Na2MgTiTe4 (space group P2/m); SCAN+rVV10; electronic density of states near the Fermi level (within about 0.2 eV): 0.164 states/eV per atom
tetragonal AuNi (space group P4/nmm), under 6 GPa pressure; WC; electronic density of states near the Fermi level (within about 0.2 eV): 1.026 states/eV per atom; average band velocity magnitude at EF: 2.406 10⁵ m/s; near-EF spin polarization: -60.25 %; largest local magnetic moment (spin contribution): 0.491 μB
monoclinic AlAu2Ag2 (space group C2/m); optPBE-vdW (remark: doubtful: it relaxed to a cell whose proportions differ from the given one's by over 8%); enthalpy of formation: -0.2 eV per atom
zinc-blende indium phosphide, (110) in-plane biaxial strain of -0.75%; PBEsol; energy difference ΔE with respect to the unstrained lattice: 1.175 meV atom⁻¹; mean in-plane normal stress in the tension-positive convention: -0.976 GPa
orthorhombic InCu4La (space group Cmmm); r2SCAN; electronic density of states near the Fermi level (within about 0.2 eV): 0.506 states/eV per atom; free-carrier plasma energy averaged over all directions: 4.888 eV; direction-averaged ρλ: 11.90 10⁻¹⁶ Ω m²
rhombohedral ordered Cs0.5K1.5S0.5Se0.5 (space group R3m); AFQMC; cohesive energy (E_coh): 2.723 eV per atom
orthorhombic ordered Si0.5Ge0.5SSe (space group Imma); SOGGA (remark: doubtful: it includes the strain energy of another functional's geometry); enthalpy of formation: -0.4 eV per atom
NaAlH2 (space group Cmcm); PET-OMat-S (machine-learned potential); enthalpy of formation: -0.1 eV per atom
alpha-yttrium dicarbide, uniaxial strain ε = -1% along [110]; HISS; calculated bandgap energy: 0.0 eV; vs observed: unstrained YC2 (I4/mmm): band gap 0 eV (a metal, no gap)
Ni3Zn3Si (space group R-3m); HISS; volume per atom: 13 Å^3/atom
tetragonal Al2Pt2La (space group P4/mmm); r2SCAN; electron-phonon resistivity at 300 K: 24 μΩ cm
cubic Ca3MgO4 (space group P-43m); MACE-MPA-0 (machine-learned potential); volume per atom: 17 Å^3/atom
rhombohedral GaSiP (space group R3m); PBEsol; volume per atom: 20 Å^3/atom
cubic TlLiRb2Cl6 (space group Fm-3m); TASK; calculated smallest direct gap: 2.674 eV
triclinic Cd3ZnMg2Se4Te2 (space group P1); HSE06 (remark: doubtful: it includes the strain energy of another functional's geometry); mixing enthalpy with respect to Cm MgZn2Se2Te and Cm MgCd2Se2Te: 1.285 meV atom⁻¹
hexagonal Sc2PBi (space group P6_3/mmc), under 1.5 GPa pressure; r2SCAN; volume per atom: 22 Å^3/atom